Benchmark for příbramite (CuSbSe2) (Pnma)

Young's modulus. Calculations give 63 GPa with r²SCAN+D4, 59 GPa with r2SCAN meta-GGA and 63 GPa with r²SCAN+rVV10. In the lab it is 53 GPa.

Band gap. Calculations give 1.21 eV with HSE06 hybrid DFT, 0.73 eV with r2SCAN meta-GGA, 0.46 eV with DFT (PBEsol), 0.56 eV with PBEsol+D3(BJ), 0.57 eV with vdW-DF2, 1.61 eV with B3LYP, 0.54 eV with DFT (PBE), 0.42 eV with PW91, 0.57 eV with LDA+U, 1.25 eV with HSE06+D3(BJ), 0.21 eV with optB86b-vdW, 1.32 eV with GLLB-SC, 1.25 eV with HSE06+D3 and 0.41 eV with RPBE+D3. Measurements give 1.05 eV (optical gap), 1.09 eV and 1.04 eV (powder, diffuse reflectance).

Lattice thermal conductivity at 300 K. Calculations give 1.7 W/(m K) with r²SCAN+rVV10 and 1.314 W/(m K) with PET-OMAD-S (machine-learned potential). In the lab it is 1.49 W/(m K) (thermal conductivity, 300 K) and 2 W/(m K) (thermal conductivity, polycrystal, 295 K).

Formation energy. Calculations give -0.251 eV/atom with r2SCAN meta-GGA, -0.154 eV/atom with PET-OMAD-S+D3(BJ) (machine-learned potential), -0.169 eV/atom with PBE+D3(BJ), -0.207 eV/atom with DFT (PBE), -0.198 eV/atom with PET-OMAD-S (machine-learned potential), -0.197 eV/atom with DFT (PBEsol), -0.246 eV/atom with r²SCAN+rVV10, -0.26 eV/atom with HSE06+D3, -0.292 eV/atom with HSEsol, -0.245 eV/atom with r²SCAN+D4 and -0.132 eV/atom with optB86b-vdW. Measurements give -98.4 kJ/mol, or -0.255 eV per atom (formation enthalpy, at 298 K, by electromotive force measurements) and -98.49 kJ/mol, or -0.2552 eV/atom (formation enthalpy, powder, 298 K, EMF).